Computed values

Formula; Space group; System; Theory; Remark; Result; experiment
Ti₅Se₄; I4/m, no. 87; -; optB88-vdW; -; density of states within about 0.4 eV of the Fermi level 0.795 states/eV per atom; -
PdSn5; Fmmm; Bi substituting for Sn (site 1 of 3), 1 in 20; r2SCAN; -; substitution energy -0.1 eV; -
Pd₃Se; P1, no. 1; -; PBEsol; -; density of states within about 0.4 eV of the Fermi level 0.480 states/eV per atom; -
Y3NiIn2Ga3; P31m; Cd substituting for Ga, 1 in 9; r2SCAN+SOC; doubtful: it includes the strain energy of another functional's geometry; substitution energy 0.4 eV; -
TaSi2; P3112; -; r2SCAN+SOC; -; density of states within about 0.4 eV of the Fermi level 0.282 states/eV per atom; -
MAX-phase Ti₂GaN; -; Sb_{Ti} center, sublattice concentration 1/16; PBEsol; -; density of states within about 0.4 eV of the Fermi level 0.455 states/eV per atom; -
SnSi₃O₈; P4̄m2, no. 115; -; r2SCAN; doubtful; hole mass (harmonic mean over directions) 2.340 m_e; -
PtPd₂Al; I4/mcm, no. 140; -; r2SCAN; -; formation energy -0.7 eV per atom; -
InAl₄PSb₄; I4̄, no. 82; -; DD-RSH-CAM; -; "theoretical widest gap near the Fermi level 1.789 eV; theoretical gap between filled and empty levels 1.789 eV"; -
Ba2Ir2BGe2; C2/m; -; r2SCAN+SOC; -; density of states within about 0.4 eV of the Fermi level 0.345 states/eV per atom; -
CoPtSi; F4̄3m, no. 216; -; LDA; -; density of states within about 0.4 eV of the Fermi level 0.597 states/eV per atom; -
(001) PbO₂ surface; Pnma, no. 62; 5.6 Å thin film; LDA; doubtful: it includes the strain energy of another functional's geometry; surface energy 1.7 J/m²; -
RbCrS₂O₈; P3̄, no. 147; P_{O} center (4-fold site), sublattice concentration 1/24; PBEsol; doubtful: the run may have ended in a false, metastable or unconverged electronic or spin state; net spin moment of the cell 10 μB; -
chalcopyrite CdSiP₂; -; Ti_{Cd} center, sublattice concentration 1/10; HSE06; -; "theoretical widest gap near the Fermi level 1.363 eV; theoretical gap between filled and empty levels 1.363 eV; net spin moment of the cell 2 μB; largest spin moment on one atom 1.446 μB"; undoped CdSiP2 (I-42d): band gap 2.2 eV
In₃GaAl₄N₆P₂; Cm, no. 8; -; HSE06; -; theoretical band gap 0.4 eV; -
CdZn3Sn2O8; R-3m; neutral Sn-on-Zn antisite, 28-atom cell; r2SCAN; -; "mean outward shift of the defect site's first shell of neighbours -0.043 Å; largest shift of a host atom 0.111 Å"; -
CaOCl; C2/m; -; HSE06+D3; -; "theoretical smallest direct gap 5.424 eV; hole mass (harmonic mean over directions) 2.290 m_e"; -
Sc₆Al₂N; Fm3̄m, no. 225; Pb_{Al} center, sublattice concentration 1/8; r2SCAN; -; density of states within about 0.4 eV of the Fermi level 0.849 states/eV per atom; -
alpha-Cu₃V₂O₈; P1̄, no. 2; -; r2SCAN; -; "lattice constant a 5.077 Å; lattice constant b 5.432 Å; lattice constant c 6.493 Å; density 4.494 g/cm³; mean distance to the nearest neighbour 1.757 Å; shortest distance between two atoms 1.663 Å"; a = 5.18 Å (X-ray diffraction, on the paper's own axes), density 4.5 g/cm³ (mcbirneyite, calculated from X-ray cell)
γ′-Ni₃Al; Pm3̄m, no. 221; Fe_{Al} center, 12.5% Fe substitution; r2SCAN; -; "lattice constant a 3.525 Å; mean distance from the doped site to its 12 nearest neighbours 2.484 Å; change in volume per atom -0.102 %"; -
Pb₃Zr₂TiO₉; Amm2, no. 38; Vac_{Pb}[0] center (site 2 of 2), supercell size: 30 atoms, reference: pure elements; TPSS; doubtful: it includes the strain energy of another functional's geometry; formation energy 4.5 eV; -
Nb₅Fe; C2/m, no. 12; -; HSE06; -; theoretical band gap 0.0 eV; -
TaIrO₄; C2/m, no. 12; -; OFR2; -; theoretical smallest direct gap 1.221 eV; -
Sc₈CS₄; R3̄m, no. 166; -; MACE-MPA-0 (machine-learned potential); -; "shear modulus (Hill average) 42.72 GPa; Young's modulus (Hill average) 107.1 GPa; elastic constant C11 120.6 GPa; elastic constant C12 43.77 GPa; elastic constant C13 43.83 GPa; elastic constant C33 149.9 GPa"; -
(110) ZrTiMoPd surface; F4̄3m, no. 216; 6.8 Å thin film; r2SCAN; -; work function 4.3 eV; -
Mg₂RhSi; P6₃/mmc, no. 194; -; HSE03; -; density of states within about 0.2 eV of the Fermi level 0.195 states/eV per atom; -
(101̄0) SrMgSe₂ surface; R3̄m, no. 166; 9.5 Å thin film; HISS; doubtful: the cells may differ in a second way, such as a distortion that only some of them made, so their differences needn't come from the stated change; theoretical smallest direct gap 2.006 eV; -
paramontroseite VO₂; -; -; PBEsol; -; volume 10 Å³ per atom; volume 11.21 Å³/atom (diffraction)
(110) SrLaAuGe surface; F4̄3m, no. 216; 5.3 Å thin film; WC; -; ionization potential 2.4 eV; -
BaInTaO₅; -; thin film exposing the (110) face, roughly 11 angstroms thick, using the ordered phase's crystallographic axes, outermost barium atoms replaced by lead; HISS; -; theoretical band gap 4.9 eV; -
WAlO₄; C2/m, no. 12; -; PBEsol; -; "theoretical widest gap near the Fermi level 1.077 eV; theoretical gap between filled and empty levels 1.077 eV"; -
MgZnGeSiO₆; Cc, no. 9; -; vdW-DF-C09; doubtful: it includes the strain energy of another functional's geometry; formation energy -2.4 eV per atom; -